crystal  symmetry  case  theory  remark  cell volume per atom [Å³/atom]  experimental value
hexagonal Mg2Ga  P-62m  -  PET-MAD-S 1.6 (machine-learned potential)  -  19.7  Mg2Ga (P-62c): volume = 20.15 Å³/atom (diffraction)
monoclinic In2PbI4  C2/m  -  DFT-PBEsol  -  44.0  -
tetragonal Ni4Ag4Ge  I4/mmm  -  HISS  doubtful: it relaxed to a cell whose proportions differ from the given one's by over 8%  15.4  -
monoclinic Sr4Y3Sc5O16  Pm  -  SevenNet-l3i5 (machine-learned potential)  -  13.6  -
cubic Ir2ZnAl  Fm-3m  -  vdW-DF-cx  -  13.5  -
MgAl3  Pm-3m  -  HISS+SOC  -  17.4  -
Ga3AlP3N  Pmm2  -  DFT-HSE06  -  17.5  -
tetragonal TiW2Pt2Al3  P4mm  -  r2SCAN-L  -  15.3  -
chalcopyrite CuBSe2  I-42d  -1.5% uniaxial strain along [001]  DFT-HSE06  -  16.9  -
L12 TiRh3  -  -3% axial strain in the [001] direction  PET-OMAD-S (machine-learned potential)  -  13.6  unstrained TiRh3 (Pm-3m): volume = 13.96 Å³/atom (diffraction)
orthorhombic AlPd2Ga  Cmcm  -  r2SCAN+SOC  -  14.3  -
tetragonal LaRhGe  P4/nmm  -  r2SCAN+rVV10  -  21.6  -